Simulation summary

La$_2$InFeO$_6$ in No. 148; r²SCAN+rVV10 (remark: not the ground state); net magnetic moment 0.50 μB per atom
Sb3Te2 in R-3m; r2SCAN; lattice constant a 4.225 Å; lattice constant c 31.42 Å; density 6.364 g/cm³; mean distance to the nearest neighbour 2.994 Å
HfRuTiSi$_2$ in No. 119; MACE-MPA-0 (machine-learned potential); shear modulus (Hill average) 56.41 GPa; Young's modulus (Hill average) 152.3 GPa; elastic constant C11 191.1 GPa; elastic constant C12 155.8 GPa; elastic constant C13 134.8 GPa; elastic constant C33 313.5 GPa
BeCd$_3$Te$_4$ in No. 25; PBEsol; volume 30.7 Å³ per atom
Be2CdSe3 in Cc; HSE06; computed band gap 3.34 eV
γ-InSe in No. 160, uniaxial ε_[1-100] = -3%, ε$_⊥$ = 0; r²SCAN+D3(BJ) (remark: without LO-TO splitting); highest zone-center phonon frequency 235 cm⁻¹ [experiment: unstrained InSe (gamma (layered), R3m): highest zone-centre phonon = 227 cm⁻¹ (Raman)]
FeNi$_4$ in No. 71; SOGGA; density of states within about 0.2 eV of the Fermi level 1.176 states/eV per atom; spin polarisation near the Fermi level -72.02 %; largest spin moment on one atom 2.629 μB
CaIrRuSi2 in I-4m2; PBEsol; elastic constant C33 198.7 GPa; elastic constant C44 72.16 GPa; Poisson's ratio (Hill average) 0.259; longitudinal speed of sound in a polycrystal 5.658 km/s; transverse speed of sound in a polycrystal 3.226 km/s; elastic Debye temperature 419.2 K
orthorhombic GeSe, under uniaxial strain of +1% in the [010] direction; rVV10 (remark: without LO-TO splitting); highest zone-center phonon frequency 208 cm⁻¹ [experiment: unstrained GeSe (gamma, hexagonal layered, P63mc): highest zone-centre phonon = 269 cm⁻¹ (Raman spectroscopy)]
Ti$_4$CuZn in No. 123; PBEsol; resistivity at 300 K 65.8 μΩ cm
MgNb$_2$B$_6$ in No. 191; PET-OMat-S (machine-learned potential) (remark: without LO-TO splitting); highest zone-center phonon frequency 839 cm⁻¹
TiRhAs in No. 216; MS2; formation energy -0.90 eV per atom
ScAuO$_2$ in No. 166, +1% (0001) biaxial strain; SCAN+rVV10; energy relative to the unstrained cell 1.305 meV/atom; mean in-plane stress, positive in tension 2.083 GPa
KAlSbH in No. 160, +1% (0001) biaxial strain; PBEsol; energy relative to the unstrained cell 1.261 meV/atom; mean in-plane stress, positive in tension 0.816 GPa
Cd$_2$Pb$_2$ZnSe$_5$ in No. 160; optB86b-vdW; hole mass (harmonic mean over directions) 0.377 m_e
Sc$_3$CoAl$_3$Ge$_2$ in No. 189; PBEsol+DMFT; largest lasting moment of a d shell in the paramagnet 0.067 μB; largest instantaneous moment of a d shell 1.374 μB; mass enhancement of the quasiparticles 1.068
MnO2 in Pnnm; HSE06 (remark: doubtful); computed smallest direct gap 1.818 eV [experiment: MnO2 (P42/mnm): band gap = 0.26 eV (powder)]
AgCuBr$_6$ in No. 148; HISS (remark: without LO-TO splitting); highest zone-center phonon frequency 206 cm⁻¹
Mg$_2$SeTe in No. 160, -3.6% (0001) biaxial strain; r2SCAN; lowest optical phonon at the zone centre (negative if imaginary) 44.61 cm⁻¹
Pd$_4$Ni in No. 12; HSE06; volume 14.5 Å³ per atom
Mg$_2$PAs$_3$ in No. 36; PBEsol; formation energy -0.19 eV per atom
CaLaZn$_4$ in No. 216; PET-OMat-S (machine-learned potential); shear modulus (Hill average) 22.33 GPa; Young's modulus (Hill average) 57.93 GPa; elastic constant C11 72.25 GPa; elastic constant C12 35.27 GPa; elastic constant C44 25.33 GPa; Poisson's ratio (Hill average) 0.297
ScZnGaAl in No. 47; AM05; volume 16.3 Å³ per atom
SrPbSSe in No. 123; r2SCAN; lattice constant a 4.340 Å; lattice constant c 6.094 Å; density 5.870 g/cm³; mean distance to the nearest neighbour 3.047 Å
TiW$_2$Ru in No. 71; PET-MAD-S 1.6 (machine-learned potential); volume 15.4 Å³ per atom
PdCuSn$_2$ in No. 225; PET-OMAD-S (machine-learned potential); volume 18.1 Å³ per atom
NaAuSrSe$_2$ in No. 13; DSH+SOC; computed band gap 3.54 eV
F5 K4 Rb1 in C2/m; r2SCAN (remark: doubtful); hole mass (harmonic mean over directions) 2.929 m_e
TaNb$_3$AsBi$_3$ in No. 25, under uniaxial strain of +2.4% in the [010] direction; optPBE-vdW; volume 22.3 Å³ per atom
TiZn$_5$Sb in No. 123; r2SCAN; resistivity from phonons at 300 K (in the basal plane) 25.85 μΩ cm; resistivity from phonons at 300 K (along c) 34.71 μΩ cm; electron-phonon coupling constant λ 0.513; electrons' mean free path at 300 K 5.057 nm
TaMoRuPt in No. 47; PBEsol; formation energy -0.36 eV per atom
ScTaN2O in Ima2; WC; mean electron effective mass 0.44 electron masses